Computed values

orthorhombic ordered Mg₀.₅Zn₀.₅S (space group Pmc2₁, orthorhombic), -1.2% uniaxial strain parallel to [010]
functional: DFT-PBEsol
cell volume per atom: 20.8 A^3/atom

orthorhombic AsMoSbTa (space group Imm2, orthorhombic)
functional: DFT (r2SCAN)
cell volume per atom: 18.7 A^3/atom

tetragonal Co₃FeZn₄ (space group P4/mmm, tetragonal)
functional: DFT-PBEsol
cell volume per atom: 11.7 A^3/atom

monoclinic SSe₅Si₅ (space group Cm, monoclinic)
functional: DFT-PBEsol
cell volume per atom: 19.6 A^3/atom

tetragonal B₂Mo₂Ta (space group P4/mbm, tetragonal), biaxially strained by +0.8% in the (001) plane
functional: hybrid DFT (HSE06)
cell volume per atom: 11.8 A^3/atom

IrCo8 (space group I4/mmm), at 4 GPa
functional: DFT-PBEsol
cell volume per atom: 10.7 A^3/atom

GdAgOSe (space group P4/nmm), +3% biaxial strain in the (001) plane
functional: DFT-PBEsol
cell volume per atom: 18.3 A^3/atom

C40 chromium disilicide (space group P6₂22, hexagonal), -1% uniaxial strain parallel to [11-20]
functional: PET-MAD-S 1.6 (machine-learned potential)
cell volume per atom: 11.6 A^3/atom
lab value: unstrained CrSi2 (P6422): volume = 12.02 Å³/atom (diffraction)

orthorhombic Al₃LaPd₂RhY₂ (space group Amm2, orthorhombic)
functional: DFT-PBEsol
cell volume per atom: 19.9 A^3/atom

monoclinic ordered HgS₀.₄Se₀.₄Te₀.₂ (space group C2/m, monoclinic)
functional: DFT (r2SCAN)
cell volume per atom: 24.2 A^3/atom

monoclinic BiHg₂InSr (space group C2/m, monoclinic), biaxially strained by -1% in the (010) plane
functional: MACE-MPA-0 (machine-learned potential)
cell volume per atom: 30.2 A^3/atom

hexagonal Cu₃Nb₂Ti (space group P6₃/mmc, hexagonal)
functional: MACE-MPA-0 (machine-learned potential)
cell volume per atom: 14.8 A^3/atom